CuMg2GaSe4 (space group Pmn21) by r2SCAN+rVV10 → density 4.35 g/cm³, energy above competing phases 40 meV/atom, cohesive energy 3.68 eV/atom
Pd5Te (space group C2/m) by r²SCAN → volume 16.2 Å³ per atom
NdGaSi2O7 (space group P21/c) by r2SCAN+rVV10 → volume 11.4 Å³ per atom
TlAgPbAs2S5 (space group P-1) by r2SCAN+rVV10 → shear modulus 12 GPa, Young's modulus 33 GPa
Dy3MoO7 (space group C2221) by r²SCAN → energy of formation -3.38 eV per atom
MgCoOS (11-22) surface (space group P63mc) by r2SCAN+rVV10 (remark: may be polar) → surface energy 1.11 J/m²
LiPd2Tl (space group I4/mmm), V_Pd× center by r2SCAN with the RPA's correction → energy of a vacancy of Pd with the RPA's correction 1.27 eV
NiRhAs (space group P4/nmm), (111) surface, sites: 1 by RPA, on RPBE's structures → adsorption energy of H in the RPA -0.64 eV, adsorption energy of CO in the RPA -1.36 eV, adsorption energy of H less that of CO in the RPA 0.72 eV
Fe5Sn7 (space group I4mm) by r²SCAN → volume 19.5 Å³ per atom
half-Heusler YAuSn (space group F-43m) by r²SCAN → shear modulus 46 GPa, Young's modulus 117 GPa
bismuth sulfide (space group Pnma) by HSE06+D3 → volume 23.6 Å³ per atom [measured: volume 25.11 Å³/atom (diffraction)]
HoSeBr (space group Pmmn), interstitial O by r2SCAN+rVV10, against HSE06's band edges (remark: 4f levels left out) → defect's acceptor level, above the valence-band top 1.74 eV, defect's deepest level, from the nearer band edge 1.42 eV
BaGdO2 (space group R-3m), Ne_i center by r²SCAN → binding energy of one added Ne atom -2.69 eV, volume that one added Ne atom takes up 14.4 Å³, change of the cell's net moment with one Ne atom added 0.00 μB
Hf3Te2 (space group I4/mmm) by vdW-DF3-opt2 → energy of formation -0.60 eV per atom
U2C2Se (space group P-3m1) by r2SCAN+rVV10 → largest atomic moment 1.00 μB, magnetisation 0.00 T, size of the spin polarisation at Fermi level 0.00 %, lead of parallel spins over the best other order -17 meV per magnetic atom
Co2AlO4 (211) surface (space group Imma) by r²SCAN → surface energy 1.85 J/m²
MgZrN2 (100) surface (space group I41/amd) by r²SCAN → semilocal ionisation energy 4.24 eV, semilocal electron affinity 3.23 eV
PbZn26O27 (space group F-43m) by DD-RSH-CAM with spin-orbit coupling → calculated band gap 2.38 eV
Ti2TaTl (space group Cmcm), (010) surface by r²SCAN → surface energy 1.74 J/m²
ThP2 (space group Pnma) by r²SCAN → energy of formation -1.24 eV per atom
Ca3BN3 (space group P4/mmm) by r²SCAN → energy of formation -1.27 eV per atom
TiTaN (010) surface (space group Cmmm) by r²SCAN → surface energy 2.66 J/m²
Y2Zn2Te (space group R-3m) by r²SCAN → net moment 0.00 μB per atom
Sn3(P2O7)2 (10-1) surface (space group P21/c) by r²SCAN → surface energy 0.33 J/m²
YMgZn17 (space group R3m) by r2SCAN+rVV10 → energy of formation -0.15 eV per atom
ScNiGa2 (112) surface (space group Cmcm), no spin by r²SCAN → surface energy 1.57 J/m²
Bi8Te3 (space group R-3m) by r2SCAN+rVV10 → bulk modulus 35 GPa
Be2SnGeP4 (space group I-4) by HSE06 with spin-orbit coupling where it matters, averaged at 300 K, over all directions → mean hole mass in HSE06 0.40 mₑ
TiMoB2 (space group Amm2), (001) surface by BEEF-vdW, on RPBE's structures → adsorption energy of H by BEEF-vdW -0.61 eV, adsorption energy of CO by BEEF-vdW -3.52 eV, adsorption energy of H less that of CO by BEEF-vdW 2.91 eV
CaPtGe (210) surface (space group Pnma) by PBEsol → work function 3.50 eV
AlSb (space group F-43m) by HSE06 with spin-orbit coupling where it matters, at 300 K → density-of-states mass of the holes in HSE06 0.61 mₑ
Ce3Cu4Ge4 (space group Immm) by r²SCAN → calculated band gap 0.00 eV